{"formula": "cubic Na3Sb", "sg": "Fm-3m", "xc": "PET-OMAD-S (machine-learned potential)", "volume [Å³ per atom]": 25.9, "experimental value": "Na3Sb (P63/mmc): volume 29.48 Å³/atom (diffraction)"}
{"formula": "CaCN2 (calcium cyanamide)", "sg": "R-3m", "case": "+1.5% equibiaxial strain in (0001), other strain components zero", "xc": "PBEsol", "mean distance to the nearest neighbour [Å]": 1.544, "shortest distance from C to its first shell of neighbours [Å]": 1.236, "longest distance from C to its first shell of neighbours [Å]": 1.236}